First-principles data

PET-OMAD-S (machine-learned potential) predicts that the Pd-Au-Cu-Sn compound PdAu4Cu3Sn4 (C2/m) (-1.6% uniaxial strain along [010]) has a cell volume per atom of 18 Å³/atom.

LDA predicts that L1₂-ordered Pt3Ag has a cell volume per atom of 15 Å³/atom. Measurements on it find a volume of 14.83 Å³/atom (diffraction).

GFN1-xTB (tight binding) gives GaAlAsP (Pm) (-3% uniaxial strain along [010]) a cell volume per atom of 22 Å³/atom.

SevenNet-l3i5 (machine-learned potential) gives Li16Ta2N8O (R-3) a cell volume per atom of 10 Å³/atom.

MEAM (force field) gives the Co-Pd compound CoPd (P3m1) a cell volume per atom of 13 Å³/atom.

PBEsol gives Ge4SSe2Te (Pmmm) a cell volume per atom of 22 Å³/atom.

EAM (force field) gives NiCu (P4/nmm) a cell volume per atom of 11 Å³/atom.

MACE-MPA-0 (machine-learned potential) gives inverse perovskite Ba3PbO (Pm-3m) (-1.6% biaxial strain in the (001) plane) a cell volume per atom of 33 Å³/atom. As measured, unstrained Ba3PbO (Pm-3m) has a volume of 32.54 Å³/atom (diffraction).

LDA predicts that ordered W0.5Mo0.5O3 (P4/mmm) (at 7.5 GPa) has a cell volume per atom of 13 Å³/atom.

PET-OMat-S (machine-learned potential) gives ordered Sn0.5Ge0.5 (Cm) (+1% biaxial strain in the (001) plane) a cell volume per atom of 24 Å³/atom.

SevenNet-l3i5 (machine-learned potential) gives bcc molybdenum a cell volume per atom of 16 Å³/atom. In experiments on it, the volume is 15.57 Å³/atom (diffraction).

PET-OMAD-S+D3(BJ) (machine-learned potential) predicts that 1T-HfSe2 (P-3m1) (+1.6% biaxial strain in the (0001) plane) has a cell volume per atom of 23 Å³/atom.

PBEsol predicts that CsRbAgAuCl6 (F-43m) has a cell volume per atom of 26 Å³/atom.

MACE-MPA-0 (machine-learned potential) predicts that InGaTeSe (Ima2) (-1% uniaxial strain along [100]) has a cell volume per atom of 29 Å³/atom.

PET-MAD-S 1.6 (machine-learned potential) predicts that the potassium palladium silver fluoride K2PdAgF6 (Fm-3m) has a cell volume per atom of 16 Å³/atom.

PBE predicts that YScSi2O7 (C2) (-2% biaxial strain in the (001) plane) has a cell volume per atom of 12 Å³/atom.

LDA predicts that ordered Ga0.5Al0.5N (P4/mmm) (-1.6% biaxial strain in the (001) plane) has a cell volume per atom of 9 Å³/atom.

LDA gives MgZn2S3 (Cm) (Cm order) a cell volume per atom of 20 Å³/atom.

RPBE predicts that ordered In0.5Ga2.5P2 (R3m) has a cell volume per atom of 23 Å³/atom.

PBE gives Sc2Zn2CP2 (P-6m2) a cell volume per atom of 17 Å³/atom.

PBE gives ordered Cd0.5Zn0.5Te (P3m1) (+0.5% biaxial strain in the (0001) plane) a cell volume per atom of 33 Å³/atom.

r²SCAN gives the Au-Cu-Sn compound Au5CuSn6 (P-3m1) (+0.8% biaxial strain in the (0001) plane) a cell volume per atom of 22 Å³/atom.

PBE gives the Ti-Ni-Al compound TiNiAl2 (I4/mmm) (+1.5% uniaxial strain along [001]) a cell volume per atom of 14 Å³/atom.

PBEsol gives VSnS4 (Cmmm) a cell volume per atom of 20 Å³/atom.

r2SCAN+SOC gives SnSi2CGe2 (P3m1) (+2% biaxial strain in the (0001) plane) a cell volume per atom of 20 Å³/atom.

PET-OMat-S+D3(BJ) (machine-learned potential) gives the indium tungsten oxide In6WO12 (R-3) (+1.5% biaxial strain in the (0001) plane) a cell volume per atom of 13 Å³/atom. Experimentally, unstrained In6WO12 (R-3) has a volume of 12.19 Å³/atom (diffraction).

PBE predicts that zirconium(IV) sulfide (ZrS2) (P42/nmc) has a cell volume per atom of 21 Å³/atom.

SevenNet-l3i5 (machine-learned potential) predicts that Heusler AuCuZn2 (Fm-3m) (+2% uniaxial strain along [111]) has a cell volume per atom of 15 Å³/atom. Measurements on unstrained AuCuZn2 (Fm-3m) find a volume of 14.26 Å³/atom (diffraction).

PET-OMat-S (machine-learned potential) predicts that Zn3HgSTe3 (P3m1) has a cell volume per atom of 29 Å³/atom.

LDA gives ordered Ga0.2Al0.8As (R3m) (+2.4% uniaxial strain along [0001]) a cell volume per atom of 23 Å³/atom.

WC predicts that the strontium zirconium titanium oxide Sr2ZrTiO6 (I4/m) has a cell volume per atom of 13 Å³/atom.

PET-OMat-S (machine-learned potential) gives the yttrium vanadium chromium oxide Y2VCrO6 (P4/mmm) a cell volume per atom of 12 Å³/atom.